## ZrTiO4 in C2/m
SevenNet-0+D3(BJ) (machine-learned potential) results
volume: 13.1 Å³ per atom

## ScSnGeSbSe5 in P3m1
rVV10 results
volume: 26.2 Å³ per atom

## rock salt manganous oxide
LDA results
remark: not the ground state
volume: 9.8 Å³ per atom
experiment: volume 10.99 Å³/atom (diffraction)

## ordered Hf0.5Zr0.5O2 in P21
PBEsol results
volume: 11.4 Å³ per atom

## LiCd in P4/mmm
rSCAN results
volume: 18.0 Å³ per atom

## Sc6AlIn3N10 in Amm2
r2SCAN results
volume: 11.6 Å³ per atom

## MgNiCr2O8 in C2/m
PBEsol results
volume: 11.5 Å³ per atom

## KLaSn2O6 in Amm2
SevenNet-l3i5 (machine-learned potential) results
volume: 13.8 Å³ per atom

## Sb4Se3TeS2 in Pm
LDA results
volume: 25.8 Å³ per atom

## Ba2YNbO6 (barium yttrium niobate) in Fm-3m
r2SCAN results
volume: 15.1 Å³ per atom
experiment: volume 14.99 Å³/atom (diffraction)

## TiGeSi in P21/c
PET-MAD-S 1.6 (machine-learned potential) results
volume: 14.8 Å³ per atom

## ordered W0.2Mo0.8 in Fmmm
PBEsol results
volume: 15.4 Å³ per atom

## ordered Al0.5Ga0.5As in Cm
GFN1-xTB (tight binding) results
volume: 22.8 Å³ per atom

## HfW2GeO8 in Immm
vdW-DF-cx results
volume: 11.1 Å³ per atom

## K2PbPCl in Cmmm
LDA results
volume: 30.6 Å³ per atom

## In4Ga2PNAs4 in C222
PBE results
volume: 24.5 Å³ per atom

## CuAgCl2 in P-4m2
revPBE results
volume: 24.4 Å³ per atom

## InAl3GaSb5 in Pm
PBEsol results
volume: 30.2 Å³ per atom

## Ca6As3BrCl2 in P31m
MS2 results
volume: 30.8 Å³ per atom

## Ru in Fm-3m
PBE results
volume: 13.9 Å³ per atom
experiment: Ru (P63/mmc): volume 13.57 Å³/atom (diffraction)

## 3C-germanium carbide
LAK results
volume: 12.2 Å³ per atom

## TeSe in C2
PET-MAD-S 1.6+D3(BJ) (machine-learned potential) results
volume: 30.6 Å³ per atom

## SiO2 (silicon(IV) oxide) in Pna21
Vashishta (force field) results
volume: 14.1 Å³ per atom
experiment: SiO2 (P3221): volume 12.54 Å³/atom (diffraction)

## alpha-stannous sulfide in Pnma
LDA results
volume: 23.2 Å³ per atom
experiment: volume 24.31 Å³/atom (diffraction)

## ordered Ga0.2In0.8Sb in Imm2
PET-OMAD-S (machine-learned potential) results
volume: 33.3 Å³ per atom

## hieratite (KSF)
PBE results
volume: 15.7 Å³ per atom
experiment: volume 14.95 Å³/atom (298 K, diffraction)

## Sc3In2N5 in C2/m
SevenNet-l3i5 (machine-learned potential) results
volume: 12.2 Å³ per atom

## AlBN2 in P3m1
PET-MAD-S 1.6+D3(BJ) (machine-learned potential) results
volume: 8.1 Å³ per atom

## TiIrO4 in Cmmm
MACE-MPA-0 (machine-learned potential) results
volume: 11.1 Å³ per atom

## C14 ZrMn2
SevenNet-0 (machine-learned potential) results
volume: 14.5 Å³ per atom

## ordered BaI1.75Cl0.25 in Pm
LDA results
volume: 36.9 Å³ per atom

## Co4Mn3WP4 in Pm
PBE results
volume: 11.6 Å³ per atom